Calculated properties

Crystal	Space group	System	expt.	Theory	Volume [Å³/atom]
ZrSi2O6	C2	-	-	PBE	15.8
Nb2O2F3	C2/c	+2% biaxial strain in the (001) plane	unstrained Nb2O2F3 (C2/c): volume = 12.79 Å³/atom (296 K, diffraction)	PET-MAD-S 1.6 (machine-learned potential)	13.1
Bi5Sb3	R3m	-0.8% uniaxial strain along [11-20]	-	r²SCAN+D4	34.1
Ti2W2AlC3	P3m1	uniaxially strained by -1% along [0001]	-	PBE	12.0